Simulation summary

compound, symmetry, case, functional, remark, result, expt.
V8Au, I4/mmm, +1% biaxial strain in the (001) plane, HSE12, -, "near-Fermi-level density of states (DOS, window half-width ≈ 0.2 eV) 0.594 states/eV per atom; strain energy per atom 2.472 meV/atom; mean in-plane stress σ_∥ (positive = tensile) 2.933 GPa", -
HfZrAsP, P63mc, -, PET-OMat-S (machine-learned potential), -, volume 19 Å^3/atom, -
Cu2CdSiSe2Te2, Fmm2, -, MGGAC, -, hole effective mass (harmonic mean over directions) 0.423 m0, -
CuCdGaS3, Cm, -, r²SCAN0, -, theoretical smallest direct gap 2.324 eV, -
Pb4SeS2Te, Cmmm, -, hybrid DFT (HSE06), doubtful: the cell and its end members may not have kept one structure, alloy formation enthalpy from the Cmmm parent compounds Pb4Se3Te and Pb4S3Te 19.37 meV/atom, -
RbSrSbCl6, P312, -, hybrid DFT (HSE06), -, E_form -1.8 eV atom⁻¹, -
CuAlS2, P4_2/m, -, DFT-PBEsol, -, volume 22 Å^3/atom, CuAlS2 (I-42d): volume 18.38 Å³/atom (diffraction)
LaPdSn2Si, I4mm, -, DFT-PBEsol, -, "near-Fermi-level density of states (DOS, window half-width ≈ 0.2 eV) 0.279 states/eV per atom", -
SrCaI4, P2/m, -, rev-vdW-DF2, -, volume 43 Å^3/atom, -
CaAg2Si2, I4/mmm, -, DFT (LDA), -, "near-Fermi-level density of states (DOS, window half-width ≈ 0.2 eV) 0.265 states/eV per atom", -
NbNiSi, P-62m, -, DFT-PBEsol, -, second-order elastic constant C33 330.1 GPa; second-order elastic constant C44 151.3 GPa; ν (Hill average) 0.269; v_L (polycrystal) 7.088 km s⁻¹; transverse wave speed c_T in a polycrystalline solid 3.984 km s⁻¹; Debye temperature Θ_D from the average sound velocity 557.1 K, -
RbInBr6, P1, -, DFT (r2SCAN), -, calculated density 3.463 g/cc; average nearest-neighbor distance 2.628 Å; unit-cell edge length a 6.431 Å; b 6.884 Å; cell parameter along the c axis 7.708 Å; average distance from the In site to its 4 nearest neighbors 2.528 Å, -
BaCa2P2, P-3m1, +3% uniaxial strain along [11-20], DFT (r2SCAN), -, ε_s 14, -
VSe4, P4/mcc, -, MACE-MPA-0 (machine-learned potential), -, lowest optical phonon frequency at Γ (imaginary shown as negative) -112.1 cm^-1, -
ScGa2AlN4, Cmmm, "+3% biaxial strain parallel to (010), zero out-of-plane strain", PET-MAD-S 1.6 (machine-learned potential), -, lowest optical phonon frequency at Γ (imaginary shown as negative) 107.0 cm^-1, -
Rb2TeCl6, I4/m, -, DFT (LDA), -, E_form -1.5 eV atom⁻¹, "Rb2TeCl6 (Fm-3m): formation enthalpy -1237 kJ/mol, or -1.425 eV/atom (single crystal, 298 K)"
Ru4Zn3NiP4, P-43m, -, HSEsol, -, bulk elastic modulus 209 GPa, -
Y3CuGa2Al3, P-62m, -, DFT-PBEsol, -, "near-Fermi-level density of states (DOS, window half-width ≈ 0.2 eV) 0.410 states/eV per atom; isotropic shear modulus μ (Hill approximation) 61.84 GPa; E_VRH 150.1 GPa; second-order elastic constant C11 150.1 GPa; second-order elastic constant C12 51.63 GPa; second-order elastic constant C13 57.71 GPa", -
Ti3Cu, Fm-3m, -, hybrid DFT (HSE06), -, spin polarisation near the Fermi level -3.33 %; isotropic shear modulus μ (Hill approximation) 54.75 GPa; E_VRH 141.2 GPa; second-order elastic constant C11 150.2 GPa; second-order elastic constant C12 93.06 GPa; second-order elastic constant C44 84.43 GPa, -
Ca2Ag2Al, Immm, -, BEEF-vdW, -, "near-Fermi-level density of states (DOS, window half-width ≈ 0.2 eV) 0.442 states/eV per atom", -
V2Pd2C, R-3m, -, DFT-PBEsol, without LO-TO splitting, ω_max(Γ) 751 cm^-1, -
Zn3CdAl2P2N8, P1, -, PET-MAD-S 1.6 (machine-learned potential), -, E_form -0.8 eV atom⁻¹, -
In3GaAs3Sb, R3m, -, DFT-PBEsol, -, E_form -0.2 eV atom⁻¹, -
2H-WSe2, -, "+4.5% shear, axes [11-20] and [0001]", r²SCAN+D3(BJ), -, lowest optical phonon frequency at Γ (imaginary shown as negative) 18.24 cm^-1, -
β-cristobalite-type GeO2, I-42d, +1.2% [001] uniaxial strain, hybrid DFT (HSE06), -, unit-cell edge length a 5.093 Å; cell parameter along the c axis 7.678 Å; calculated density 3.489 g/cc; average nearest-neighbor distance 1.738 Å; shortest O–neighbor distance in the first coordination shell 1.738 Å; longest center-to-vertex distance in the O coordination polyhedron 1.738 Å, unstrained GeO2 (α): density 6.239 g/cm³
MoPt2Zn, P4/mmm, -, hybrid DFT (HSE06), -, "near-Fermi-level density of states (DOS, window half-width ≈ 0.2 eV) 0.429 states/eV per atom; mean Fermi speed 5.875 10⁵ m/s; isotropic shear modulus μ (Hill approximation) 113.0 GPa; E_VRH 291.3 GPa; second-order elastic constant C11 480.2 GPa; second-order elastic constant C12 70.69 GPa", -
NaCaTeI, R3m, -, SCAN, doubtful: it includes the strain energy of another functional's geometry, E_form -1.6 eV atom⁻¹, -
MgCdZn2Se4, Amm2, -, MACE-MPA-0 (machine-learned potential), -, bulk elastic modulus 48 GPa, -
Cs3RbAg2Bi2, Pm, -, PET-OMat-S+D3(BJ) (machine-learned potential), -, E_form -0.3 eV atom⁻¹, -
Ir2PdGa, P4/mmm, -, DFT-PBEsol, -, volume 14 Å^3/atom, -
CaTaIr2Al, I-4m2, -, DFT-PBEsol, -, E_form -0.6 eV atom⁻¹, -
Ti2W5, R-3m, -, optB88-vdW, -, "near-Fermi-level density of states (DOS, window half-width ≈ 0.2 eV) 0.823 states/eV per atom", -